At the SevenNet-l3i5 (machine-learned potential) level, Pt4Zn3Al (#139) shows a frequency of the lowest Γ-point optical mode (negative values denote imaginary frequencies) of 53.26 cm⁻¹.

According to vdW-DF3-opt2, Sc2Se2Te (Immm) has a volume per atom of 26.3 Å³ per atom.

At the DFT (r2SCAN) level, delafossite PdCoO2 (#166) shows an electrical resistivity at 300 K of 4.8 micro-ohm cm. In experiments on PdCoO2 (R-3m), the resistivity is 2.6 μΩ cm (delafossite, in the basal plane, 300 K, transport).

At the DFT (r2SCAN) level, Li3BrICl (Cc) (+1.5% biaxial strain in the (100) plane, other dimensions held) shows an εs of 5.1.

According to PET-MAD-S 1.6 (machine-learned potential), PbMgSSe (#160) has a second-order elastic constant C44 of 38.68 GPa, a Poisson's ratio from the Hill-averaged bulk and shear moduli of 0.262, a longitudinal wave speed cL in a polycrystal of 4.111 km/s, a polycrystalline transverse sound velocity of 2.333 km/s and an elastic-constant Debye temperature TD of 269.9 K.

At the r²SCAN+SOC level, CaPdP (#194) shows a volume per atom of 19.9 Å³ per atom.

According to hybrid DFT (HSE06), Ga2S2Se (#9) has a frequency of the lowest Γ-point optical mode (negative values denote imaginary frequencies) of 65.01 cm⁻¹.

According to PET-OMat-S (machine-learned potential), AgCuCdSnSeS3 (#1) has a G_VRH of 18.54 GPa, a Hill-averaged Young's modulus of 49.91 GPa, a maximum phonon frequency at Γ (simulation cell) of 293.9 cm⁻¹, an energy of mixing ΔE_mix (reference states: AgCuCdSnSe4 and AgCuCdSnS4, both in space group I-4) of 1.826 meV/atom, a Poisson's ratio from the Hill-averaged bulk and shear moduli of 0.346 and a longitudinal wave speed cL in a polycrystal of 3.987 km/s.

At the WC level, Cr2Mn3Al (#123) (P = 10 GPa) shows a calculated band gap of 0.00 eV.

At the HISS level, Ga5N3Sb2 (#160) shows a density of states within about 0.2 eV of the Fermi energy of 0.156 states/eV per atom.

According to MACE-MPA-0 (machine-learned potential), Ta4Mo3Pt (#47) has a G_VRH of 90.09 GPa, a Hill-averaged Young's modulus of 242.3 GPa, a maximum phonon frequency at Γ (simulation cell) of 223.4 cm⁻¹, a Poisson's ratio from the Hill-averaged bulk and shear moduli of 0.345, a longitudinal wave speed cL in a polycrystal of 5.058 km/s and a polycrystalline transverse sound velocity of 2.463 km/s.

At the HSE03 level, rock-salt TiC (+1.5% axial strain along [001] at fixed cross-section) shows a frequency of the lowest Γ-point optical mode (negative values denote imaginary frequencies) of 491.0 cm⁻¹.

At the r²SCAN+D3(BJ) level, Bi3ScSe3Te3 (R3m) shows a D_calc of 6.976 g/cc, a mean nearest-neighbour (NN) spacing of 2.925 Å, a unit-cell parameter a of 4.199 Å, a c lattice constant of 60.40 Å and an average distance from the Sc site to its 6 nearest neighbors of 2.944 Å.

According to DFT (r2SCAN), NaLi2BiI6 (R3) has a frequency of the lowest Γ-point optical mode (negative values denote imaginary frequencies) of 37.01 cm⁻¹, an average electronic part of the relative permittivity of 4.564, a directionally averaged long-wavelength refractive index of 2.136 and a linear birefringence (e-ray index minus o-ray index) of -0.026.

According to DFT (LDA), HfTiGe2O8 (#82) (P = 2 GPa) has a volume per atom of 9.5 Å³ per atom.

At the HSE06+D3 level, ClF (#14) (P = 1.5 GPa) shows a frequency of the lowest Γ-point optical mode (negative values denote imaginary frequencies) of 55.76 cm⁻¹.

According to DFT (PBEsol), RbKTl2Cu4Te4 (#12) (remark: doubtful) has a CBM effective mass of 0.37 m₀.

At the DFT (LDA) level, RbNa2AgSO (#31) shows a formation energy from the elements of -1.02 eV/atom.

At the hybrid DFT (HSE06) level, HfZrTiN2 (#160) shows a formation energy from the elements of -1.53 eV/atom.

At the TM level, HfWVN3 (#44) (remark: doubtful: it relaxed to a cell whose proportions differ from the given one's by over 8%) shows a density of states within about 0.2 eV of the Fermi energy of 0.488 states/eV per atom.

At the DFT (PBEsol) level, Sc3InS (#221) shows a Drude ħω_p (rms average over x, y and z) of 2.878 eV, a product of resistivity and electron mean free path, averaged over directions of 22.44 10⁻¹⁶ Ω m², a Poisson's ratio from the Hill-averaged bulk and shear moduli of 0.244, a longitudinal wave speed cL in a polycrystal of 5.897 km/s, a polycrystalline transverse sound velocity of 3.431 km/s and an elastic-constant Debye temperature TD of 407.3 K.

At the DFT (LDA) level, Li2AgAuZrS4 (#23) shows a formation energy from the elements of -1.01 eV/atom.

According to DD-r²SCANH, BaZnTe2O7 (#40) has a calculated smallest valence-to-conduction band gap at the same k-point of 4.772 eV.

At the r²SCAN+SOC level, Nb3WO8 (#221) (+2.4% axial strain along [111] at fixed cross-section) shows a calculated band gap of 0.00 eV.

At the AM05 level, Hf7ZrAl4 (#8) (remark: doubtful: it includes the strain energy of another functional's geometry) shows a formation energy from the elements of -0.20 eV/atom.

According to TM, Ga2PAs (C2/m) (remark: doubtful: it includes the strain energy of another functional's geometry) has a formation energy from the elements of -0.19 eV/atom.

According to BLYP, Ni2InSn (#187) (remark: doubtful: it includes the strain energy of another functional's geometry) has an energy of mixing ΔE_mix (reference states: NiSn and NiIn, both in space group P63/mmc) of -1.738 meV/atom.

At the r²SCAN+rVV10 level, TiZrTaSe6 (#156) (biaxially strained by +1.5% in the (0001) plane) (remark: without LO-TO splitting) shows a highest phonon wavenumber at q = 0 (without LO–TO splitting) of 292 cm⁻¹.

According to DFT (r2SCAN), BaAu2Ga2 (#139) (remark: without LO-TO splitting) has a highest phonon wavenumber at q = 0 (without LO–TO splitting) of 162 cm⁻¹.

According to PET-MAD-S 1.6 (machine-learned potential), CdGeBi2 (#122) (remark: without LO-TO splitting) has a highest phonon wavenumber at q = 0 (without LO–TO splitting) of 187 cm⁻¹.

According to HSE12s, NbMnRuIr (F-43m) (-0.5% biaxial strain in the (111) plane) has a calculated band gap of 0.00 eV.

At the GAM level, Ni2AuAg (#225) (fixed Ni2AuSn cell) shows a density of states within about 0.2 eV of the Fermi energy of 1.621 states/eV per atom, an average band velocity magnitude at EF of 1.557 10⁵ m/s, a spin polarization near EF of -77.73 % and a maximum spin magnetic moment on a single atom of 0.337 Bohr magnetons.